DFT results

When NbVPd8 (Cmmm) is calculated with r2SCAN meta-GGA, the calculated density is 11.04 g/cm3, the mean NN distance is 2.732 Å, the lattice parameter a is 3.899 Å, the length of lattice vector b is 19.77 Å, the lattice parameter c is 3.883 Å and the ⟨dNN⟩ (Pd site, 12-fold coordination) is 2.776 Å.

We ran r2SCAN meta-GGA on HfMo2N (P4/nmm, #129) and found that its calculated density is 11.59 g/cm3, its mean NN distance is 2.342 Å, its lattice parameter a is 3.164 Å, its lattice parameter c is 11.00 Å and its mean first-shell distance at the Mo site is 2.670 Å.

When ordered In0.75Al0.25N (P-43m, #215) (+1% biaxial strain in the (001) plane) is calculated with r2SCAN meta-GGA, the calculated density is 6.229 g/cm3, the mean NN distance is 2.013 Å, the shortest center-to-vertex distance in the Al coordination polyhedron is 1.921 Å, the distance from aluminum to the furthest atom in its first coordination sphere is 1.921 Å and the lattice strain Δd/d0 of the (001) planes is -1.278 %.

We ran r2SCAN meta-GGA on BeCd3Te4 (P3m1, #156) and found that its calculated density is 5.544 g/cm3, its mean NN distance is 2.695 Å, its lattice parameter a is 4.460 Å, its lattice parameter c is 14.89 Å and its ⟨dNN⟩ (Be site, 4-fold coordination) is 2.612 Å.

We ran r2SCAN meta-GGA on MgNiTh2N4 (Pmm2, #25) and found that its calculated density is 8.322 g/cm3, its mean NN distance is 2.186 Å, its lattice parameter a is 3.757 Å, its length of lattice vector b is 4.175 Å, its lattice parameter c is 7.672 Å and its ⟨dNN⟩ (Ni site, 4-fold coordination) is 2.089 Å.

We ran r2SCAN meta-GGA on ordered SrHg2Al0.5In0.5Si (C2, #5) and found that its calculated density is 8.130 g/cm3, its mean NN distance is 2.788 Å, its lattice parameter a is 6.396 Å, its length of lattice vector b is 11.70 Å, its lattice parameter c is 6.424 Å and its lattice parameter β (conventional cell) is 92.44 deg.

When YCN2F (Cmcm, #63) is calculated with r2SCAN meta-GGA, the calculated density is 4.180 g/cm3, the mean NN distance is 1.637 Å, the lattice parameter a is 3.490 Å, the length of lattice vector b is 9.063 Å, the lattice parameter c is 7.431 Å and the ⟨dNN⟩ (Y site, 9-fold coordination) is 2.512 Å.

We ran r2SCAN meta-GGA on CdGa4P4Te (R3m, #160) and found that its calculated density is 4.724 g/cm3, its mean NN distance is 2.414 Å, its lattice parameter a is 3.946 Å, its lattice parameter c is 50.27 Å and its ⟨dNN⟩ (P site, 4-fold coordination) is 2.398 Å.

When FePdCu2 (P4mm, #99) is calculated with r2SCAN meta-GGA, the calculated density is 9.521 g/cm3, the mean NN distance is 2.547 Å, the lattice parameter a is 2.675 Å, the lattice parameter c is 7.053 Å and the ⟨dNN⟩ (Pd site, 12-fold coordination) is 2.656 Å.

When Sn3PbO8 (Pm) is calculated with r2SCAN meta-GGA, the calculated density is 7.938 g/cm3, the mean NN distance is 2.111 Å, the lattice parameter a is 5.431 Å, the length of lattice vector b is 3.365 Å, the lattice parameter c is 7.914 Å and the lattice parameter β (conventional cell) is 90.15 deg.

When ordered Hg0.5Zn0.5S (Pmc21, #26) is calculated with r2SCAN meta-GGA, the calculated density is 6.077 g/cm3, the mean NN distance is 2.391 Å, the lattice parameter a is 3.952 Å, the length of lattice vector b is 6.953 Å, the lattice parameter c is 6.565 Å and the ⟨dNN⟩ (S site, 4-fold coordination) is 2.451 Å.

When SrCdIn2Sn (I4mm, #107) is calculated with r2SCAN meta-GGA, the calculated density is 6.302 g/cm3, the mean NN distance is 2.998 Å, the lattice parameter a is 4.891 Å, the lattice parameter c is 12.08 Å and the ⟨dNN⟩ (Cd site, 5-fold coordination) is 2.860 Å.

We ran r2SCAN meta-GGA on CsCd4As3 (P4/mmm, #123) and found that its calculated density is 5.964 g/cm3, its mean NN distance is 2.880 Å, its lattice parameter a is 4.536 Å, its lattice parameter c is 10.93 Å and its ⟨dNN⟩ (Cd site, 9-fold coordination) is 3.061 Å. Experiment gives CsCd4As3 (P4/mmm) a = 4.499, c = 10.787 Å (200 K, diffraction).

We ran GGA-PBEsol on rhombohedral gadolinium oxyfluoride and found that its calculated density is 7.843 g/cm3, its mean NN distance is 2.339 Å, its lattice parameter a is 3.835 Å, its lattice parameter c is 19.17 Å and its ⟨dNN⟩ (Gd site, 8-fold coordination) is 2.373 Å. Experimentally, it has a = 3.869, c = 19.27 Å (rhombohedral, hexagonal axes). Experimentally, GdOF (phase not stated) has a density of 7.67 g/cm³.

We ran HSE06 hybrid DFT on BaSr2V2O8 (R3m, #160) and found that its calculated density is 4.674 g/cm3, its mean NN distance is 1.883 Å, its lattice parameter a is 5.705 Å, its lattice parameter c is 20.51 Å, its mean nearest-neighbour (NN) distance of barium for a coordination number of 6 is 2.748 Å and its mean nearest-neighbour (NN) distance of strontium for a coordination number of 6 is 2.689 Å.

We ran r2SCAN meta-GGA on MnFeSn2 (Fm-3m, #225) and found that its calculated density is 7.702 g/cm3, its mean NN distance is 2.900 Å, its lattice parameter a is 6.696 Å and its ⟨dNN⟩ (Sn site, 8-fold coordination) is 2.900 Å.